| compound | space group | case | theory | remark | result | measured |
|---|---|---|---|---|---|---|
| W₂CoPtSi₂ | No. 166 | - | MACE-MPA-0 (machine-learned potential) | doubtful: it relaxed to a cell whose proportions differ from the given one's by over 8% | wavenumber of the lowest-lying optical phonon at the Brillouin zone centre (negative if imaginary) -36.56 cm-1 | - |
| Sn5SSe3Te | I4mm | - | DFT-HSE06 | - | calculated lowest direct band-gap energy E_dir 0.273 eV | - |
| In₃N₂As | No. 119 | - | DFT (LDA) | - | density of states N(E) averaged over approximately EF ± 0.2 eV 0.162 states/eV per atom; polycrystalline shear modulus in the Voigt-Reuss-Hill approximation 29.26 GPa; Young's modulus (Voigt–Reuss–Hill average) 79.98 GPa; C11 143.8 GPa; C12 77.67 GPa; C13 88.10 GPa | - |
| Cd₃CaO₄ | No. 65 | under biaxial strain of +0.5% in the (001) plane | PET-MAD-S 1.6 (machine-learned potential) | - | E(ε) − E(0) 0.468 meV per atom; average in-plane normal stress (+ tensile, − compressive) 1.099 GPa | - |
| Rh₂CoPtAl₄ | No. 166 | under biaxial strain of -2% in the (0001) plane | DFT-r2SCAN | - | magnetic moment 0.20 μB per atom | - |
| UCo₄Al | No. 216 | - | DFT-HSE06 | - | formation energy from the elements 0.22 eV per atom | - |
| L12 Ni₃Sn | - | uniaxial strain ∥ [001]: -2.4% | MS-B86bl | doubtful: the average over energy may be far from the value at the Fermi level itself, and can even change the other way | density of states N(E) averaged over approximately EF ± 0.2 eV 0.639 states/eV per atom | - |
| Y2TiNiSi2 | P-4m2 | - | vdW-DF-cx | - | density of states N(E) averaged over approximately EF ± 0.2 eV 0.960 states/eV per atom; spin polarization ratio near the Fermi energy -15.73 %; maximum spin magnetic moment on a single atom 0.294 Bohr magnetons | - |
| Pt₅Ni₄Ag | No. 123 | - | DFT-PBEsol | - | V/N 13.4 Å3/atom | - |
| Ni₅FeCo₄ | No. 123 | - | DFT-PBEsol | - | formation energy from the elements 0.12 eV per atom | - |
| antiperovskite Ca₃SnO | - | - | DFT (LDA) | - | V/N 20.8 Å3/atom | volume 22.59 Å³/atom (diffraction) |
| C6H14N4O4S2 | P-1 | - | HSE06+D3 | - | calculated VBM–CBM gap 3.64 eV | - |
| C₅H₁₀N₂NiO₈ | No. 2 | under 2 GPa | DFT-HSE06 | - | calculated VBM–CBM gap 4.58 eV | - |
| WSbBi | I4/mmm | - | vdW-DF-C09 | - | density of states N(E) averaged over approximately EF ± 0.2 eV 0.457 states/eV per atom | - |
| C6H6S6 | P21/c | at 3 GPa | TASK | - | hole effective mass (harmonic mean over directions) 4.002 m₀ | - |
| Sc₃Sn | No. 221 | - | DFT-r2SCAN | doubtful: two programs disagree under PBEsol | power reflection coefficient at 589 nm 48.30 %; extinction coefficient κ (λ = 589 nm) 2.683; refractive index at 193 nm 1.145 | - |
| boron oxide-I | - | initial structure: P31 | TPSS | doubtful: it includes the strain energy of another functional's geometry | ΔE (vs. P3121 phase) -0.03 meV per atom | - |
| Rb₂TeO₂F₄ | No. 87 | -2.25% uniaxial deformation along [100], cell otherwise fixed | SevenNet-0 (machine-learned potential) | - | E(ε) − E(0) 0.545 meV per atom; σ_uniaxial (tensile > 0) -0.376 GPa | - |
| Pb₃Ge₅Se₂Te₆ | No. 8 | uniaxial strain ∥ [100]: -1% | DFT-PBEsol | - | V/N 27.4 Å3/atom | - |
| Cr₈Ir | No. 139 | +3% uniaxial deformation along [001], cell otherwise fixed | PET-OMat-S (machine-learned potential) | - | E(ε) − E(0) 12.31 meV per atom; σ_uniaxial (tensile > 0) 10.52 GPa | - |
| DyCuOSe | No. 129 | under biaxial strain of -0.75% in the (100) plane | mBEEF | - | density of states N(E) averaged over approximately EF ± 0.2 eV 0.683 states/eV per atom; spin polarization ratio near the Fermi energy -82.32 %; maximum spin magnetic moment on a single atom 4.574 Bohr magnetons | - |
| Cs₂K₂HgSb₂ | No. 166 | - | PET-MAD-S 1.6 (machine-learned potential) | - | formation energy from the elements -0.58 eV per atom | - |
| Nb2CrFe3 | P63/mmc | +2.4% uniaxial strain along [0001], other dimensions held | PBEsol+DMFT | - | largest screened d-shell local moment in the paramagnetic phase 0.535 Bohr magnetons; largest instantaneous d-shell magnetic moment 2.051 Bohr magnetons; quasiparticle mass renormalisation 1.534 | - |
| Sr₂SiO₄ (strontium orthosilicate) | No. 139 | - | MACE-MPA-0+D3(BJ) (machine-learned potential) | - | wavenumber of the lowest-lying optical phonon at the Brillouin zone centre (negative if imaginary) 145.5 cm-1 | - |